Computed values

compound, space group, case, measured, functional, remark, result
KCuHfS3, Cmcm, "gap: HSE06, wavelength: 589, thickness: 500", -, "r2SCAN with independent particles and HSE06's gap, where absorption reaches 1 per μm", "by direct transitions alone, 0.07 eV above the indirect gap", photon energy at which the absorption coefficient reaches 1 μm⁻¹ 1.71 eV
PdInSn, R-3m, no spin, -, r2SCAN, -, G 26 GPa; E-modulus 72 GPa
UNi2, Fd-3m, -, "UNi2 (MgZn2 type, P63/mmc): saturation moment per atom = 0.04 μB (4.2 K)", r2SCAN, -, magnetic moment per atom 0.0 Bohr magnetons per atom
ThUOs6B2, Fm-3m, -, -, r2SCAN, -, E_form -0.2 eV atom⁻¹
NiV4S8, C2/m, -, -, PBEsol, -, density 4.44 g/cm³; DOS at EF 0.69 per eV per atom
Gd4N2S3, Pnnm, -, -, PBE, -, E_form -1.9 eV atom⁻¹
bismuth scandate (BiScO3), R-3, -, -, r2SCAN, -, calculated band gap 2.8 eV
Rb4GeO4, P21/c, -, -, r2SCAN, -, density 4.24 g/cm³; E_hull (compound itself excluded from the hull) -56 meV per atom; cohesive energy per atom 3.79 eV atom⁻¹
Co2(PO4)F, I41/amd, -, -, r2SCAN+U, -, atomic volume 11 Å³ per atom
CuAl2PN4, I-4, -, -, HSEsol, -, calculated minimum direct band gap 4.31 eV; density 4.36 g/cm³; E_hull (compound itself excluded from the hull) 10 meV per atom
BaAgO2Cl, Fmmm, -, -, r2SCAN+rVV10, -, magnetic moment per atom 0.0 Bohr magnetons per atom
Eu2AlF7, P21/c, -, -, PBE, -, density 4.78 g/cm³; E_hull (compound itself excluded from the hull) 25 meV per atom; cohesive energy per atom 5.19 eV atom⁻¹
Li3BaMg, C2, -, -, r2SCAN, -, density 2.00 g/cm³; E_hull (compound itself excluded from the hull) 21 meV per atom; cohesive energy per atom 1.70 eV atom⁻¹; DOS at EF 0.59 per eV per atom
PdBi, Cmcm, -, "PdBi (sobolevskite, P63/mmc): density = 11.88 g/cm³ (X-ray density)", r2SCAN, -, density 12.19 g/cm³; E_hull (compound itself excluded from the hull) 47 meV per atom; cohesive energy per atom 3.44 eV atom⁻¹; DOS at EF 0.43 per eV per atom
Cs2UO4, I4/mmm, -, -, "r2SCAN, harmonic", -, "min. optical phonon freq. at Γ (DFT-r2SCAN, neg. if imag.) 67 cm⁻¹; ω_max(Γ) (r2SCAN, no LO-TO splitting) 667 cm⁻¹; lowest wavenumber of the cell-doubling phonons calculated with r2SCAN (negative if imaginary) 20 cm⁻¹; r²SCAN minimum phonon frequency (negative if imaginary, otherwise set to 0) 0 cm⁻¹; r²SCAN maximum phonon frequency ω_max 757 cm⁻¹; mean phonon wavenumber at the r²SCAN level 234 cm⁻¹"
LiFeF4, Cmmm, -, -, PBE0, -, magnetic moment per atom 0.0 Bohr magnetons per atom
YbCrTeO6, P-31c, -, -, r2SCAN+U, -, E_form -2.3 eV atom⁻¹
MgFe2P2, I4/mmm, -, -, r2SCAN, -, E_form -0.4 eV atom⁻¹
strontium oxide (SrO), P63/mmc, -, "SrO (Fm-3m): formation enthalpy = -592 kJ/mol (298 K, Kubaschewski thermochemical tables)", r2SCAN, -, E_form -2.9 eV atom⁻¹
CsCaBi, P63/mmc, -, -, r2SCAN+rVV10, -, magnetic moment per atom 0.0 Bohr magnetons per atom
gamma-gallium, Cmcm, -, -, PBE, -, E_form 0.0 eV atom⁻¹
CdSbO2Cl, P21/m, -, -, r2SCAN, -, atomic volume 18 Å³ per atom
Li5Co3N3, P-62m, -, -, r2SCAN, -, magnetic moment per atom 0.0 Bohr magnetons per atom
LiMnP, P4/nmm, -, "density = 3.05 g/cm³ (LiMnP type, measured density)", r2SCAN, -, density 3.14 g/cm³; E_hull (compound itself excluded from the hull) -109 meV per atom; cohesive energy per atom 3.50 eV atom⁻¹